First-principles data

When cobalt-site ruthenium (Ru_{Co}) in Fe7Co (Im-3m) (1 in 4) is calculated with PBEsol, the substitution energy is 0.60 eV.
We ran PBE on niobium-site bismuth (Bi_{Nb}) in a sheet of NbSSe (25% Bi) and found that its density of states N(E) averaged over approximately E_F ± 0.4 eV is 0.406 states/eV per atom.
When the neutral zinc vacancy (V_{Zn}) (site 3 of 5) in CdZn5S6 (P3m1) (36-atom cell) is calculated with PBEsol (remark: doubtful: the moment doesn't fit the electron count, so bands are partly filled on this k-mesh), the net spin magnetic moment per cell is 0.704 μB and the maximum local spin moment is 0.070 μB.
We ran revPBE on niobium subcarbide(10-10) surface (P-3m1) (21.7 Å film) and found that its density of states N(E) averaged over approximately E_F ± 0.2 eV is 0.559 states/eV per atom.
When a free-standing 2D crystal of W2MoS5Te (Cm) (2 layers) is calculated with GLLB-SC, the CBM effective mass is 0.45 mₑ.
When HfNbN2 (P-6m2) is calculated with PET-OMAD-S (machine-learned potential), the compression modulus is 264 GPa.
When antimony-site arsenic (As_{Sb}) in ZrTiAl2Sb2 (F222) (25% As) is calculated with PBEsol, the density of states N(E) averaged over approximately E_F ± 0.4 eV is 0.468 states/eV per atom.
We ran PBEsol on PtPd3Ni2Si3(010) surface (Amm2) (10.6 Å film) and found that its electron work function is 4.80 eV.
We ran MACE-MPA-0 (machine-learned potential) on CoAuIn4 (R-3m) and found that its softest optical mode frequency at q = 0 (negative if unstable) is 58.23 1/cm.
We ran PBEsol+D3 on magnesium germanium nitride(11-20) surface (P3m1) (8.0 Å film) and found that its IP is 4.75 eV.
We ran PET-OMat-S (machine-learned potential) on the (100) surface of TiSi (Cmmm) (5.5 Å film) and found that its surface energy σ is 1.56 J m⁻².
In experiments on Si2N2O (Cmc21), the shear modulus is 90.6 GPa (polycrystal, 100% dense, ultrasonic pulse-echo overlap and resonance), the Young's modulus is 220 GPa (ceramic, hot-pressed) and the Poisson's ratio is 0.2 (polycrystal, 100% dense, ultrasonic pulse-echo overlap and resonance). When Si2N2O (Cmc21) is calculated with PBE, the arithmetic mean of the Voigt and Reuss shear moduli is 93.96 GPa, the E_Hill is 227.5 GPa, the VRH Poisson's ratio is 0.211, the longitudinal sound velocity v_l (polycrystalline) is 9.688 km s⁻¹, the aggregate shear-wave velocity V_S is 5.864 km s⁻¹ and the θ_D^el is 838.8 K.
In the lab, GeS2 (amorphous) shows a refractive index of 2.2 (at 589 nm). When germanium(IV) sulfide (P4_2/nmc) is calculated with PBE+D3(BJ) (remark: doubtful), the ε_∞ (isotropic average) is 6.429 and the static refractive index n(0) averaged over directions is 2.536.
We ran RPBE on a neutral O interstitial in MoN (P63/mmc) (32-atom cell, N-rich) (remark: doubtful: it includes the strain energy of another functional's geometry) and found that its formation energy is 3.12 eV.
Experimentally, the (110) surface of ZnTe (F-43m) has an ionisation energy of 5.75 eV ((110) face). We ran LDA on zinc telluride(110) surface (10.6 Å film) and found that its IP is 5.27 eV.
We ran LDA on the (11-20) surface of Ca2PI (R-3m) (4.3 Å film) and found that its IP is 4.18 eV.
We ran PBEsol on Fe2Mn(001) surface (I4/mmm) (5.3 Å film) (remark: doubtful) and found that its nearest-neighbor distance averaged over all atoms is 2.428 Å, its z_max − z_min of the slab's atomic positions is 3.434 Å and its shortest interatomic contact is 2.428 Å.
We ran rSCAN on Al3GaAs3Sb (Pm) (remark: doubtful: it includes the strain energy of another functional's geometry) and found that its formation enthalpy is -0.50 eV per atom.
Measurements on CdTe (P63mc) find a band gap of 1.47 eV (film, UV-Vis absorption). We ran HSE06@PBE on wurtzite cadmium(II) telluride(10-10) surface (11.9 Å film) and found that its computed E_g (direct) is 1.961 eV.
When double perovskite Cs2AgInF6(110) surface (Fm-3m) (6.4 Å film) is calculated with HSE06@PBE, the computed E_g (direct) is 4.468 eV.
When the (11-20) surface of MgCdTe2 (R3m) (9.2 Å film) is calculated with PBE+D4 (remark: doubtful: it includes the strain energy of another functional's geometry), the surface energy σ is 0.41 J m⁻².
When a (001)-cut slab of HfTa2C3 (about 10 Å thick ({110} on the underlying cubic axes), with W for the outermost Ta) is calculated with PBEsol, the density of states N(E) averaged over approximately E_F ± 0.2 eV is 0.336 states/eV per atom.
We ran PBEsol on the (11-20) surface of Mg4S2SeTe (P3m1) (10.5 Å film) and found that its IP is 5.60 eV.
We ran r2SCAN on the neutral nitrogen vacancy (V_{N}) (next to 5 Hf and 1 Zr) in Hf3ZrN4 (P4/mmm) (32-atom cell, from the pure elements) and found that its formation energy is 3.57 eV.